DFT results

Task: estimate the GGA-PBEsol result for Cu2MgSiSeTe3 in Cm.
Answer: transverse speed of sound in a polycrystal 2.038 km/s and elastic Debye temperature 230.7 K

Task: estimate the MACE-MPA-0+D3(BJ) (machine-learned potential) result for CaC2N2Se2 in C2/c.
Answer: volume 19.1 Å³ per atom

Q: What does PET-OMAD-S (machine-learned potential) give for AgRhSe2 in R3m (remark: without LO-TO splitting)?
A: The highest zone-center phonon is 228 cm⁻¹.

Q: What does GGA-PBEsol give for CrTiSiC3 in P3m1 (lattice fixed to that of WTiSiC3) (remark: without LO-TO splitting)?
A: The highest zone-center phonon is 708 cm⁻¹.

Task: estimate the GGA-PBEsol result for Cu3AsTe4 in I-42m (uniaxial [100] strain of +1%) (remark: without LO-TO splitting).
Answer: highest zone-center phonon 196 cm⁻¹

Task: estimate the HSE result for MnCo in Pm-3m (biaxial ε_∥ = +3.6%, (110) plane) (remark: doubtful).
Answer: energy relative to the unstrained cell -3.718 meV/atom and mean in-plane stress, positive in tension 3.450 GPa

Experiment gives SrZrSi2O7 (P21/c) a volume of 13.28 Å³/atom (295 K, diffraction).
Task: estimate the r2SCAN+D3(BJ) result for SrZrSi2O7 in C2.
Answer: volume 12.8 Å³ per atom

In experiments on unstrained SnS (orthorhombic alpha, Pnma), the smallest direct gap is 1.5 eV.
Task: estimate the r²SCAN result for orthorhombic stannous sulfide in Pnma (uniaxial [010] strain of -0.75%).
Answer: calculated smallest direct gap 1.499 eV

Q: What does HSE give for IrB in Immm?
A: The calculated band gap is 0.00 eV.

Q: What does HSE give for ordered Mg0.25Hg0.25Zn0.25Cd0.25Te in Cm (biaxial ε_∥ = -1%, (010) plane) (remark: without LO-TO splitting)?
A: The highest zone-center phonon is 257 cm⁻¹.

Task: estimate the r²SCAN result for Sc4GeSe2Te in P2/m.
Answer: calculated band gap 0.00 eV

Task: estimate the r²SCAN result for Rb2KIrO6 in Fm-3m.
Answer: calculated smallest direct gap 0.571 eV

Q: What does GGA-PBEsol give for YZnGa5 in P4/mmm?
A: The density of states within about 0.2 eV of the Fermi level is 0.300 states/eV per atom, the shear modulus (Hill average) is 28.46 GPa, the Young's modulus (Hill average) is 75.22 GPa, the elastic constant C11 is 100.9 GPa, the elastic constant C12 is 45.08 GPa and the elastic constant C13 is 58.26 GPa.

Q: What does mBEEF give for ZnAg5 in P4/mmm?
A: The formation energy is -0.01 eV per atom.

Q: What does GGA-PBEsol give for ordered Hf0.5Zr1.5Sb in P1?
A: The density of states within about 0.4 eV of the Fermi level is 0.673 states/eV per atom and the energy of mixing from Zr2Sb and Hf2Sb in the I4/mmm structure is 0.721 meV/atom.

Q: What does r²SCAN give for Ti2MoNbC4 in P4mm?
A: The calculated band gap is 0.00 eV.